DFT results

Crystal; Space group; Functional; Volume per atom [Å^3/atom]; measured
LiBaSrMg2AlN4; P21/m; r2SCAN meta-GGA; 14.3; -
Mo2CdB2; #119; r2SCAN meta-GGA; 12.4; -
TiS; P4/nmm; r2SCAN+rVV10; 15.4; TiS (R-3m): volume = 14.86 Å³/atom (diffraction)
CrV2MoN5; #186; r2SCAN meta-GGA; 8.8; -
Ti2SnO6; #141; r2SCAN+rVV10; 12.1; -
La5Sn3; P63/mcm; r2SCAN meta-GGA; 34.8; -
silver orthosilicate; #86; r2SCAN meta-GGA; 14.5; volume = 14.75 Å³/atom (diffraction)
BiGaO3; #161; r2SCANh; 12.1; -
CuNi3Te4; #12; r2SCAN+rVV10; 18.6; -
corundum-type Mg4Ta2O9; P-3c1; r2SCAN+rVV10; 10.7; volume = 10.82 Å³/atom (diffraction)
Nb2Mo3O14; #44; r2SCAN+rVV10; 13.2; -
zinc metaarsenite; #62; r2SCAN+rVV10; 14.1; ZnAs2O4 (P21/c): volume = 14.33 Å³/atom (diffraction)
Y2Zr5N8; R-3m; r2SCAN meta-GGA; 12.9; -
Fe3Co7; #65; r2SCAN meta-GGA; 11.2; -
HfTiNbSnB5; #63; r2SCAN meta-GGA; 11.6; -
RaAg2SnS4; #40; r2SCAN meta-GGA; 26.9; -
Y4Mg3Si2; #10; r2SCAN meta-GGA; 24.9; -
Ti3GaN; #63; r2SCAN meta-GGA; 13.6; -
NdBN3H3; #176; r2SCAN meta-GGA; 10.8; -
PaHf2O2N3; #63; HSE06 hybrid DFT; 15.0; -
Ba3Nb6Si4O26; #157; r2SCAN meta-GGA; 14.2; Ba3Nb6Si4O26 (P-62m): volume = 14.04 Å³/atom (diffraction)
ZrMn3SnB; #191; r2SCAN meta-GGA; 14.6; -
Rb3Zn4InF12; #229; r2SCAN+rVV10; 13.7; -
Ga3W2Se7; P-6; vdW-DF-cx; 23.4; -